Simulation summary

SnSi5N8 [Pm] by PBEsol => volume 11 Å³ per atom
Cu3AsTe2Se2 [C2] by LDA => volume 23 Å³ per atom
FePt2Pd [P4/mmm] by r2SCAN (remark: not the ground state) => volume 15 Å³ per atom
SiP [R-3m], at 1.5 GPa by r²SCAN+D3(BJ) => volume 19 Å³ per atom; vs lab value: SiP (Cmc21) at ambient pressure: volume = 20.64 Å³/atom (293 K, diffraction)
MnAlSn [Pnma], -0.8% biaxial strain in the (001) plane by r2SCAN => volume 15 Å³ per atom
Na2BiIO6 [Fm-3m] by MACE-MPA-0 (machine-learned potential) => volume 15 Å³ per atom
MgO (magnesia), +0.5% uniaxial strain along [111] by PET-OMat-S (machine-learned potential) => volume 10 Å³ per atom; vs lab value: unstrained MgO (Fm-3m): volume = 9.35 Å³/atom (300 K, diffraction)
Ru2Pt [R32] by optB88-vdW => volume 14 Å³ per atom
Li2PbSnCl6 [R3] by LDA => volume 22 Å³ per atom
In3GaBi4 [I-42m] by PBEsol => volume 36 Å³ per atom
Ba2S3 [P-1] by r2SCAN => volume 30 Å³ per atom
TaW2Mo [Immm], at 16 GPa by HISS => volume 15 Å³ per atom
Ni3Sb [I4/mmm] by r2SCAN => volume 13 Å³ per atom; vs lab value: Ni3Sb (Pmmn): volume = 13.02 Å³/atom (diffraction)
SiGe4C [P3m1], at 3 GPa by PET-OMat-S (machine-learned potential) => volume 19 Å³ per atom
KZn2InSe4 [I222] by PBEsol => volume 27 Å³ per atom
SbSO [I4/mmm], -2% uniaxial strain along [110] by HISS => volume 17 Å³ per atom